DFT results

Task: estimate the optB88-vdW result for monoclinic Nb3W3C2N4 (No. 8) (remark: doubtful: it includes the strain energy of another functional's geometry).
Answer: enthalpy of formation -0.73 eV per atom

Task: estimate the DFT (PBEsol) result for LiScAs2O7 (C2) (+1.2% uniaxial strain along [100]).
Answer: distance from Li to its farthest first-shell neighbor 2.172 Å and avg. transverse strain ε_T -0.294 %

Q: What does HSEsol give for a sheet of Hf2SSe2Te (remark: doubtful: the step to a band edge, which was taken from another method's bands, may not hold here)?
A: The VBM depth below vacuum is 5.48 eV.

Q: What does LAK give for Si6GeC5 (P31m) (+3% uniaxial strain along [11-20])?
A: The hole effective mass (harmonic mean over directions) is 0.518 m_0.

Q: What does r²SCAN+D3(BJ) give for ZrCl4 (P2/c)?
A: The lattice parameter a is 6.313 Å, the unit-cell parameter b is 7.350 Å, the c is 6.220 Å, the mass density is 2.838 g/cc, the ⟨d_NN⟩ is 2.393 Å and the conventional unit-cell parameter β is 109.1 degrees.
In experiments on ZrCl4 (P2/c), a = 6.361, b = 7.407, c = 6.256 Å (X-ray diffraction, on the paper's own axes) and the density is 2.8 g/cm³ (298 K).

Q: What does EAM (force field) give for Ti4Cu5Ni (P4/mmm)?
A: The Hill-averaged shear modulus G_H is 33.32 GPa, the E_VRH is 91.14 GPa, the C11 is 123.2 GPa, the C12 is 114.2 GPa, the C13 is 107.9 GPa and the C33 is 125.0 GPa.

Task: estimate the DFT (r2SCAN) result for trigonal SnGeSi4 (No. 156) (ε_[1-100] = +1.5%, uniaxial).
Answer: V/N 23.0 Å^3/atom

Task: estimate the AM05 result for hexagonal Ca2Y2CP2 (No. 187) (remark: doubtful).
Answer: density of states within about 0.2 eV of the Fermi energy 0.129 states/eV per atom

Task: estimate the PBE+D3(BJ) result for hexagonal Ga2SeS (No. 187) (ε_[1-100] = -0.8%, uniaxial).
Answer: avg. transverse strain ε_T 0.197 %

Q: What does rSCAN give for trigonal AlYO3 (No. 156) (under 6 GPa pressure)?
A: The theoretical smallest valence-to-conduction band gap at the same k-point is 4.119 eV.

Task: estimate the GLLB-SC result for CO2 (P6222).
Answer: theoretical electronic band gap 9.78 eV

Task: estimate the PBE+D3 result for cubic lithium bismuthide (No. 225).
Answer: lowest zone-centre optic mode frequency (negative when imaginary) 173.5 1/cm

Task: estimate the DFT (PBEsol) result for BaSrHfPbO6 (F-43m).
Answer: V/N 14.6 Å^3/atom

Task: estimate the SCAN result for hexagonal Pb4SSe3 (No. 187).
Answer: enthalpy of formation -0.45 eV per atom

Q: What does SevenNet-l3i5 (machine-learned potential) give for BiVO4 (Cmmm)?
A: The V/N is 12.9 Å^3/atom.
Experimentally, BiVO4 (Pbcn) has a volume of 13.46 Å³/atom (diffraction).

Task: estimate the DFT (PBE) result for CoFe (Cmmm) (-3% biaxial strain in the (001) plane).
Answer: V/N 11.0 Å^3/atom
In experiments on unstrained CoFe (Pm-3m), the volume is 11.66 Å³/atom (diffraction).